{"compound": "HfZr4C2N3", "space_group": "R-3m", "system": "+1.2% uniaxial strain along [0001]", "method": "r²SCAN+rVV10", "electronic DOS in a window of about ±0.2 eV centered on the Fermi energy [states/eV per atom]": 0.238}
{"compound": "WTe2", "system": "2D sheet", "method": "PET-MAD-S 1.6 (machine-learned potential)", "remark": "without LO-TO splitting", "highest optical phonon frequency at Γ [1/cm]": 238}
{"compound": "GaSb", "space_group": "I-4m2", "system": "-0.75% [110] uniaxial strain", "method": "PET-MAD-S 1.6 (machine-learned potential)", "atomic volume [Å3/atom]": 23}
{"compound": "HfN", "space_group": "P63mc", "method": "RPBE", "electronic DOS in a window of about ±0.2 eV centered on the Fermi energy [states/eV per atom]": 0.714, "average Fermi velocity [10⁵ m/s]": 4.090, "arithmetic mean of the Voigt and Reuss shear moduli [GPa]": 45.21, "Hill-averaged Young's modulus [GPa]": 125.2, "energy relative to the rock-salt phase [meV/atom]": 406.3, "Poisson's ratio from the Hill-averaged bulk and shear moduli": 0.384, "measured": "HfN (Fm-3m): shear modulus = 141 GPa (isotropic average), Young's modulus = 420 GPa (ceramic, 298 K, 5% porosity), Poisson's ratio = 0.28 (sound velocity)"}
{"compound": "BaSrTi2O6", "space_group": "Fm-3m", "system": "-0.5% [110] uniaxial strain", "method": "DFT (r2SCAN)", "effective mass of electrons [m_0]": 0.62}
{"compound": "PbCdSeTe", "space_group": "Amm2", "system": "pressurized to 4 GPa", "method": "DFT-PBEsol", "longest Pb bond length in the first coordination shell [Å]": 3.103, "change in cell volume [%]": -7.616}
{"compound": "CuBrCl", "space_group": "Imm2", "method": "DFT (LDA)", "electronic DOS in a window of about ±0.4 eV centered on the Fermi energy [states/eV per atom]": 0.725, "highest spin moment of any atom [Bohr magnetons]": 0.000}
{"compound": "AgPtFeF6", "space_group": "P-31c", "method": "PBE+U", "formation enthalpy [eV atom⁻¹]": -1.7}
{"compound": "Ge3Si3N8", "space_group": "Pm", "system": "pressurized to 2 GPa", "method": "DFT-PBEsol", "effective mass of electrons [m_0]": 0.38}
{"compound": "Co3Cu3Sn2", "space_group": "Pmm2", "system": "+2.4% [100] uniaxial strain", "method": "DFT-PBE", "electronic DOS in a window of about ±0.2 eV centered on the Fermi energy [states/eV per atom]": 0.980, "spin polarisation in the vicinity of the Fermi level [%]": -54.70, "highest spin moment of any atom [Bohr magnetons]": 1.210}
{"compound": "TiMo3", "space_group": "Cmmm", "method": "EAM (force field)", "minimum optical phonon frequency ω_min at the Γ point (imaginary modes negative) [1/cm]": 102.5}
{"compound": "SnSi2O6", "space_group": "C2", "system": "-0.5% [100] uniaxial strain", "method": "PBE0@PBE", "calculated minimum direct band gap [eV]": 6.040}
{"compound": "Pb3Ge5", "space_group": "P3m1", "method": "PET-OMat-S (machine-learned potential)", "arithmetic mean of the Voigt and Reuss shear moduli [GPa]": 18.68, "Hill-averaged Young's modulus [GPa]": 48.49, "elastic stiffness c11 [GPa]": 66.36, "elastic stiffness c12 [GPa]": 29.36, "elastic stiffness c13 [GPa]": 22.67, "elastic stiffness c33 [GPa]": 78.09}
{"compound": "W2CrO9", "space_group": "P4/mmm", "system": "at the lattice parameters of W2MoO9", "method": "DFT-PBE", "electronic DOS in a window of about ±0.4 eV centered on the Fermi energy [states/eV per atom]": 0.387, "highest spin moment of any atom [Bohr magnetons]": 0.000}
{"compound": "ZrCrN2", "space_group": "P-6m2", "method": "PET-OMat-S (machine-learned potential)", "remark": "not the ground state; without LO-TO splitting", "highest optical phonon frequency at Γ [1/cm]": 588}
{"compound": "Sc5AlN6", "space_group": "P2/m", "method": "HSE03", "calculated VBM–CBM gap [eV]": 0.9}
{"compound": "Y2ScGaN4", "space_group": "R-3m", "method": "DFT (r2SCAN)", "atomic volume [Å3/atom]": 12}
{"compound": "LaPdBiSb", "space_group": "P4/nmm", "method": "PW91", "electronic DOS in a window of about ±0.2 eV centered on the Fermi energy [states/eV per atom]": 0.642}
{"compound": "NaScNi4Si2", "space_group": "P-6m2", "system": "at the lattice parameters of NaLaNi4Si2", "method": "DFT-PBEsol", "average nearest-neighbour interatomic distance [Å]": 2.477, "average distance from the Sc site to its 14 nearest neighbors [Å]": 2.921}
{"compound": "Ta2W3CN4", "space_group": "Amm2", "method": "DFT-PBE", "calculated VBM–CBM gap [eV]": 0.0}
{"compound": "Ga4Sb3P", "space_group": "P-43m", "method": "PET-OMAD-S (machine-learned potential)", "atomic volume [Å3/atom]": 26}
{"compound": "VWO5", "space_group": "I4mm", "system": "at 2.5 GPa", "method": "DFT-PBE", "atomic volume [Å3/atom]": 17}
{"compound": "Ba2TiSnO6", "space_group": "Fm-3m", "method": "DFT (LDA)", "formation enthalpy [eV atom⁻¹]": -3.1}
{"compound": "PbSi4C3Ge2", "space_group": "P3m1", "method": "rev-vdW-DF2", "formation enthalpy [eV atom⁻¹]": 0.1}
{"compound": "IrCoNi2Si8", "space_group": "Cm", "method": "DFT-PBE", "atomic volume [Å3/atom]": 14}
{"compound": "SnWTe4", "space_group": "P2/m", "system": "pressurized to 4 GPa", "method": "DFT (LDA)", "electronic DOS in a window of about ±0.2 eV centered on the Fermi energy [states/eV per atom]": 0.538}
{"compound": "SiGe3O8", "space_group": "C2", "system": "-0.8% isotropic strain within the (010) plane", "method": "PET-MAD-S 1.6 (machine-learned potential)", "strain energy [meV/atom]": 0.248, "average in-plane normal stress (+ tensile, − compressive) [GPa]": -0.352}
{"compound": "As2S3", "space_group": "C2/m", "method": "GW (G0W0@PBE)", "calculated VBM–CBM gap [eV]": 1.3, "measured": "As2S3 (amorphous): optical gap = 2.4 eV (Tauc gap, bulk glass, approximate)"}
{"compound": "InPS4", "space_group": "I-4", "system": "+2% [100] uniaxial strain", "method": "DFT (LDA)", "remark": "doubtful", "hole conductivity effective mass (directional harmonic mean) [m_0]": 0.937}
{"compound": "simple cubic Sb", "method": "DFT (r2SCAN)", "average Fermi velocity [10⁵ m/s]": 16.62, "arithmetic mean of the Voigt and Reuss shear moduli [GPa]": 27.30, "Hill-averaged Young's modulus [GPa]": 71.64, "elastic stiffness c11 [GPa]": 153.3, "elastic stiffness c12 [GPa]": 18.72, "elastic stiffness c44 [GPa]": 13.35, "measured": "Sb (R-3m): Young's modulus = 78 GPa (293 K); Sb (trigonal, R-3m): shear modulus = 20 GPa"}
{"compound": "Si2GeN4", "space_group": "P21/m", "system": "+2% [010] uniaxial strain", "method": "DFT-PBE", "remark": "doubtful", "effective mass of electrons [m_0]": 0.46}
{"compound": "SnZrTe3", "space_group": "R3m", "method": "SevenNet-l3i5 (machine-learned potential)", "minimum optical phonon frequency ω_min at the Γ point (imaginary modes negative) [1/cm]": -29.53}